DFT results

[r2SCAN+U] Fe2O3 in R-3, #148: largest atomic moment = 3.99 μB, magnetisation = 1.09 T, lead of parallel spins over the best other order = -162 meV per magnetic atom; vs experiment: Fe2O3 (R-3c): ordered moment 4.6 μB (for Fe); Fe2O3 (maghemite (γ)): saturation magnetisation 0.528 T
[r2SCAN] Cu2C in Pnnm, #58: volume = 11 Å³ per atom
[r2SCAN] Cd3Sn in Pm-3m, #221: density = 8.09 g/cm³, energy above competing phases = 95 meV/atom, cohesive energy = 1.52 eV/atom, states at Fermi level = 0.43 per eV per atom
[r2SCAN] TaRhCu in Pnma, #62: volume = 15 Å³ per atom